crystal  space group  case  method  result  measured
CaWO4  I41/a  -  CHGNet 0.3.0 (machine-learned potential)  cell volume per atom 13.6 Å3/atom  volume 13.04 Å³/atom (298 K, diffraction)
tetragonal Ag2ZnTiS4  I-4  -  hybrid DFT (HSE06)  cell volume per atom 22.0 Å3/atom  -
In3AlP3As  Amm2  +2.4% biaxial strain in the (010) plane  hybrid DFT (HSE06)  computed E_g^dir 1.166 eV  -
rhombohedral GdScO2  R-3m  at 12 GPa  DFT (PBEsol)  unit cell dimension a 3.466 Å; cell length c 17.93 Å; calculated density 6.253 g/cc; mean nearest-neighbor separation 2.027 Å; shortest bond length from Gd to its first coordination sphere 2.254 Å; maximum distance from Gd to its first-shell neighbors 2.254 Å  -